Computed values

According to optB88-vdW, monoclinic Mg2CdTeSe2 (space group P21, no. 4) has a formation energy from the elements of -1.0 eV atom⁻¹. According to HSE06, α-B (space group R-3m) has a theoretical band gap of 2.1 eV. In the lab, B (β-B, R-3m) shows a band gap of 1.5 eV. According to HISS, monoclinic Sr2TiPbO6 (space group C2/m, no. 12) has a theoretical Eg^dir of 4.289 eV, a VRH shear modulus G of 72.57 GPa, a Young's modulus (Voigt–Reuss–Hill average) of 191.3 GPa, a polycrystalline Poisson's ratio ν (Hill average) of 0.318, a longitudinal wave speed cL in a polycrystal of 6.339 km/s and a transverse sound velocity vt of the polycrystalline aggregate of 3.273 km/s. According to HSE06, cubic BiTe (space group Fm-3m, no. 225) (at the lattice parameters of InTe) (remark: without LO-TO splitting) has a highest Γ-point phonon frequency of 123 1/cm. As measured, BiTe (P-3m1) has a highest zone-centre phonon of 128 cm⁻¹ (film, Raman at room temperature).